DSH predicts that layered perovskite Sr2TiO4 (+1% equibiaxial strain in (110)) has a computed minimum direct energy gap of 4.912 eV.
hybrid DFT (HSE06) gives ordered CdS0.5Se0.5 [#160] (-1.5% equibiaxial strain in (0001)) a computed minimum direct energy gap of 1.616 eV.
M06-SX gives CaAl2C2 [#164] a computed minimum direct energy gap of 2.925 eV.
DFT (r2SCAN) predicts that Al3PAs2 [P63mc] (on the lattice of Ga3PAs2) has a computed minimum direct energy gap of 2.433 eV.
MVS gives CdGePSb [#24] (fixed CdGePAs cell) a computed minimum direct energy gap of 0.999 eV.
DFT-PBEsol predicts that ordered Cs0.5K0.5NaTe [#99] has a computed minimum direct energy gap of 1.936 eV.
r²SCAN+D3(BJ) predicts that monoclinic GaTe [#12] (uniaxial strain ∥ [010]: +4.5%) has a computed minimum direct energy gap of 0.947 eV. In experiments on unstrained GaTe (layered, C2/m), the band gap is 1.8 eV (0 K).
hybrid DFT (HSE06) gives Mg2SiO4 [#227] ((110) in-plane biaxial strain of +3%, no out-of-plane cell relaxation) a computed minimum direct energy gap of 6.246 eV. When unstrained Mg2SiO4 (forsterite, Pnma) is measured, the band gap is 8.7 eV (300 K, normal-incidence specular reflectance).
WC gives CsYSe2 [#164] a computed minimum direct energy gap of 1.992 eV.
hybrid DFT (HSE06) gives HfOsIrAl [#216] (fixed TiOsIrAl cell) a computed minimum direct energy gap of 1.325 eV.
hybrid DFT (HSE06) gives PbSn4SeTe4 [#107] ((100) in-plane biaxial strain of +3%, no out-of-plane cell relaxation) a computed minimum direct energy gap of 0.635 eV.
hybrid DFT (HSE06) predicts that SnGeSi4 [#156] (at 4 gigapascals) has a computed minimum direct energy gap of 1.049 eV.
GW (G₀W₀@r²SCAN) predicts that BeZn3Te4 [#115] has a computed minimum direct energy gap of 2.884 eV.
GW (G₀W₀@r²SCAN) gives BSe [#166] (+0.8% equibiaxial strain in (0001)) a computed minimum direct energy gap of 4.173 eV.
r²SCAN0 predicts that ordered Ga0.5Al1.5BSb3 [#156] has a computed minimum direct energy gap of 0.901 eV.
M08-SO gives RbK2H2F [#139] (+1.5% equibiaxial strain in (001)) a computed minimum direct energy gap of 6.735 eV.
B3PW91 predicts that LuCuO2 [#166] ((10-10) in-plane biaxial strain of +2%, no out-of-plane cell relaxation) has a computed minimum direct energy gap of 4.567 eV.
MN12-SX gives ordered W0.75Mo0.25S2 [#187] a computed minimum direct energy gap of 1.824 eV. Experiment gives W0.75Mo0.25S2 (alloy, P63/mmc) an optical gap of 1.9 eV (1 layer, reflectance contrast at room temperature).
hybrid DFT (HSE06) predicts that MgCu2SiSSe3 [#8] has a computed minimum direct energy gap of 2.237 eV.
DFT (r2SCAN) predicts that Ba3InN3 [#176] has a computed minimum direct energy gap of 0.648 eV.
hybrid DFT (HSE06) predicts that TiSiC2 [#160] (at 1.5 gigapascals) has a computed minimum direct energy gap of 2.218 eV.
hybrid DFT (HSE06) predicts that B5P2As2Sb [#160] has a computed minimum direct energy gap of 2.439 eV.
hybrid DFT (HSE06) predicts that ordered Sc0.4In0.4Al0.2N [#160] has a computed minimum direct energy gap of 3.395 eV.
WC gives Sc2AlN3 [#164] ((0001) in-plane biaxial strain of +2.4%, no out-of-plane cell relaxation) a computed minimum direct energy gap of 1.794 eV.
hybrid DFT (HSE06) predicts that KLaTl2I6 [#146] has a computed minimum direct energy gap of 4.051 eV.
HSEsol gives Al2ZnSnN4 [#6] a computed minimum direct energy gap of 2.042 eV.
hybrid DFT (HSE06) gives PtZr2S3Se3 [#156] a computed minimum direct energy gap of 1.702 eV.
hybrid DFT (HSE06) gives CaSb2S3O [#8] a computed minimum direct energy gap of 2.260 eV and a harmonic mean of the directional hole effective masses of 1.260 m0.
RS-DDH predicts that KNa4CuO2Se [P4/mmm] has a computed minimum direct energy gap of 3.825 eV.
vdW-DF-cx gives WSe2 [#160] (fixed WS2 cell) a computed minimum direct energy gap of 1.589 eV. When unstrained WSe2 (2H, P63/mmc) is measured, the smallest direct gap is 1.73 eV.
hybrid DFT (HSE06) gives ordered Ga0.25Al0.75N [#8] (-0.5% equibiaxial strain in (001)) a computed minimum direct energy gap of 4.964 eV. As measured, Ga0.25Al0.75N (alloy, P63mc) has a band gap of 5.2 eV (film, doped, 295 K, photoluminescence).
M06 gives gamma-Si3N4 (uniaxial strain ∥ [001]: +2.4%) a computed minimum direct energy gap of 5.528 eV. As measured, unstrained Si3N4 (cubic spinel, Fd-3m) has a band gap of 4.8 eV (powder, soft X-ray absorption and emission spectroscopy).